We ran DFT (PBE) on Fe2IrPd (P4/mmm) (+1.6% biaxial strain in the (001) plane) and found that its unit-cell parameter a is 2.796 angstrom, its cell parameter along the c axis is 7.039 angstrom, its mass density is 12.38 g cm⁻³, its ⟨dNN⟩ is 2.626 angstrom, its shortest Pd–X distance (X in the first shell) is 2.690 angstrom and its maximum distance from Pd to its first-shell neighbors is 2.796 angstrom.
When monoclinic In₄BP₅ (#8) ((001)-plane biaxial strain: +2%) is calculated with DFT (r2SCAN), the unit-cell parameter a is 13.38 angstrom, the lattice parameter b is 4.039 angstrom, the cell parameter along the c axis is 9.755 angstrom, the mass density is 4.526 g cm⁻³, the ⟨dNN⟩ is 2.345 angstrom and the shortest In–X distance (X in the first shell) is 2.529 angstrom.
When hexagonal In₃PAs₂ (#186) is calculated with DFT (PBEsol), the unit-cell parameter a is 4.244 angstrom, the cell parameter along the c axis is 20.96 angstrom, the mass density is 5.337 g cm⁻³ and the ⟨dNN⟩ is 2.590 angstrom.
We ran DFT (PBEsol) on trigonal ordered Al₀.₂₅Ga₀.₇₅N (#156) (-2.25% [112̄0] uniaxial strain) and found that its unit-cell parameter a is 3.164 angstrom, its cell parameter along the c axis is 10.32 angstrom, its mass density is 5.505 g cm⁻³, its ⟨dNN⟩ is 1.916 angstrom, its shortest Ga–X distance (X in the first shell) is 1.926 angstrom and its maximum distance from Ga to its first-shell neighbors is 1.957 angstrom.
We ran DFT (PBEsol) on monoclinic FeTi₂S₂Se₂ (#12) and found that its unit-cell parameter a is 12.41 angstrom, its lattice parameter b is 3.365 angstrom, its cell parameter along the c axis is 5.816 angstrom, its mass density is 5.677 g cm⁻³, its ⟨dNN⟩ is 2.348 angstrom and its ∠(a, c) of the conventional cell is 115.9 degrees.
We ran DFT (PBEsol) on hexagonal Ni₃AgCuIn (#187) (at p = 10 GPa) and found that its unit-cell parameter a is 4.172 angstrom, its cell parameter along the c axis is 4.989 angstrom, its mass density is 10.21 g cm⁻³, its ⟨dNN⟩ is 2.436 angstrom, its shortest Cu–X distance (X in the first shell) is 2.409 angstrom and its maximum distance from Cu to its first-shell neighbors is 2.711 angstrom.
When orthorhombic TiTaSi₂ (#71) is calculated with DFT (PBEsol), the unit-cell parameter a is 3.533 angstrom, the lattice parameter b is 4.481 angstrom, the cell parameter along the c axis is 7.483 angstrom, the mass density is 7.990 g cm⁻³ and the ⟨dNN⟩ is 2.560 angstrom.
When LiFeP2O7 (P21) (-3% biaxial strain in the (001) plane) is calculated with DFT (PBEsol), the unit-cell parameter a is 4.715 angstrom, the lattice parameter b is 7.869 angstrom, the cell parameter along the c axis is 7.133 angstrom, the mass density is 3.156 g cm⁻³, the ⟨dNN⟩ is 1.603 angstrom and the shortest O–X distance (X in the first shell) is 1.518 angstrom. Measurements on LiFeP2O7 (P21) find a = 4.809, b = 8.057, c = 6.928 Å (neutron powder diffraction, on the paper's own axes).
When orthorhombic MgGeO₂I₂ (#25) is calculated with PBE+D3(BJ), the unit-cell parameter a is 3.512 angstrom, the lattice parameter b is 3.839 angstrom, the cell parameter along the c axis is 9.231 angstrom, the mass density is 5.108 g cm⁻³ and the ⟨dNN⟩ is 2.270 angstrom.
We ran DFT (PBE) on ScTaFe3Pt3 (P-4m2) (-1% biaxial strain in the (001) plane) and found that its unit-cell parameter a is 3.809 angstrom, its cell parameter along the c axis is 8.024 angstrom, its mass density is 13.96 g cm⁻³, its ⟨dNN⟩ is 2.684 angstrom, its shortest Sc–X distance (X in the first shell) is 2.694 angstrom and its maximum distance from Sc to its first-shell neighbors is 2.860 angstrom.
When orthorhombic Ti₃MoN₂ (#44) is calculated with DFT (PBE), the unit-cell parameter a is 4.167 angstrom, the lattice parameter b is 4.190 angstrom, the cell parameter along the c axis is 8.635 angstrom, the mass density is 5.894 g cm⁻³, the ⟨dNN⟩ is 2.028 angstrom and the shortest Mo–X distance (X in the first shell) is 2.061 angstrom.
We ran PBE+U on monoclinic Pb₂FeTa₆O₁₈ (#8) and found that its unit-cell parameter a is 9.889 angstrom, its lattice parameter b is 10.72 angstrom, its cell parameter along the c axis is 7.271 angstrom and its ∠(a, c) of the conventional cell is 97.10 degrees.
When SiSe2 (P3121) (+0.5% biaxial strain in the (0001) plane) is calculated with DFT (PBEsol), the unit-cell parameter a is 5.998 angstrom, the cell parameter along the c axis is 7.187 angstrom, the mass density is 4.139 g cm⁻³, the ⟨dNN⟩ is 2.305 angstrom, the shortest Se–X distance (X in the first shell) is 2.305 angstrom and the maximum distance from Se to its first-shell neighbors is 2.310 angstrom. As measured, unstrained SiSe2 (Ibam) has a density of 3.65 g/cm³.
We ran DFT (PBE) on tetragonal La₄InSnSi₄ (#83) (at p = 1.5 GPa) and found that its unit-cell parameter a is 7.491 angstrom, its cell parameter along the c axis is 4.442 angstrom, its mass density is 6.005 g cm⁻³, its ⟨dNN⟩ is 2.803 angstrom, its shortest Sn–X distance (X in the first shell) is 3.045 angstrom and its maximum distance from Sn to its first-shell neighbors is 3.045 angstrom.
When Te (Pmc21) is calculated with DFT (PBE), the unit-cell parameter a is 3.161 angstrom, the lattice parameter b is 4.568 angstrom, the cell parameter along the c axis is 9.222 angstrom and the mass density is 6.365 g cm⁻³. Experiment gives Te (amorphous) a density of 6 g/cm³ (293 K).
We ran DFT (r2SCAN) on trigonal TaTi₂C₂Si (#156) and found that its unit-cell parameter a is 3.101 angstrom, its cell parameter along the c axis is 17.73 angstrom, its mass density is 7.397 g cm⁻³, its ⟨dNN⟩ is 2.230 angstrom, its shortest Si–X distance (X in the first shell) is 2.648 angstrom and its maximum distance from Si to its first-shell neighbors is 2.687 angstrom.
When orthorhombic K₄NiBi₂ (#20) is calculated with DFT (PBE), the unit-cell parameter a is 6.238 angstrom, the lattice parameter b is 10.45 angstrom and the cell parameter along the c axis is 17.02 angstrom.
When h-WO₃ (#191) is calculated with DFT-LDA, the unit-cell parameter a is 7.376 angstrom, the cell parameter along the c axis is 3.791 angstrom, the mass density is 6.466 g cm⁻³, the ⟨dNN⟩ is 1.897 angstrom and the minimum distance from W to any other atom is 1.896 angstrom. Experimentally, it has a = 7.298, c = 3.899 Å (powder, diffraction). Experimentally, WO3 (P21/c) has a density of 7.29 g/cm³ (298 K).
We ran DFT-LDA on w-BN (P63mc) (+3% uniaxial strain along [0001]) and found that its unit-cell parameter a is 2.519 angstrom, its cell parameter along the c axis is 4.300 angstrom, its mass density is 3.487 g cm⁻³, its ⟨dNN⟩ is 1.551 angstrom, its shortest B–X distance (X in the first shell) is 1.551 angstrom and its maximum distance from B to its first-shell neighbors is 1.612 angstrom. Measurements on unstrained BN (w-BN, wurtzite-like, P63mc) find a density of 3.49 g/cm³. Measurements on unstrained BN (wurtzite, P63mc) find a = 2.55 Å (300 K).
We ran DFT (PBE) on tetragonal BaZrAu₄Al₄ (#99) and found that its unit-cell parameter a is 4.409 angstrom, its cell parameter along the c axis is 10.67 angstrom, its mass density is 9.004 g cm⁻³, its ⟨dNN⟩ is 2.693 angstrom, its shortest Zr–X distance (X in the first shell) is 3.293 angstrom and its maximum distance from Zr to its first-shell neighbors is 3.348 angstrom.
We ran PBE+U on TlCuMnO2 (Pnma) and found that its unit-cell parameter a is 8.178 angstrom, its lattice parameter b is 3.173 angstrom and its cell parameter along the c axis is 12.98 angstrom.
When rutile CrO₂ ((110)-plane biaxial strain: -1.6%) is calculated with DFT (PBEsol), the unit-cell parameter a is 4.380 angstrom, the cell parameter along the c axis is 2.848 angstrom, the mass density is 5.105 g cm⁻³, the ⟨dNN⟩ is 1.867 angstrom, the shortest Cr–X distance (X in the first shell) is 1.852 angstrom and the maximum distance from Cr to its first-shell neighbors is 1.893 angstrom. When unstrained CrO2 (P42/mnm) is measured, the density is 4.9 g/cm³. When unstrained CrO2 (rutile, P42/mnm) is measured, a = 4.419, c = 2.915 Å.
When a two-dimensional structure of Ti₂Sn₂MoSe₁₀ is calculated with DFT (PBE), the unit-cell parameter a is 6.365 angstrom, the lattice parameter b is 18.53 angstrom, the ⟨dNN⟩ is 2.581 angstrom and the thickness t measured between outermost atomic centres is 3.220 angstrom.
We ran PBE+D3(BJ) on VSnSe4 (P-3m1) (-1% uniaxial strain along [11-20]) and found that its unit-cell parameter a is 3.649 angstrom, its cell parameter along the c axis is 23.41 angstrom, its mass density is 6.014 g cm⁻³, its ⟨dNN⟩ is 2.606 angstrom, its shortest V–X distance (X in the first shell) is 2.531 angstrom and its maximum distance from V to its first-shell neighbors is 2.553 angstrom.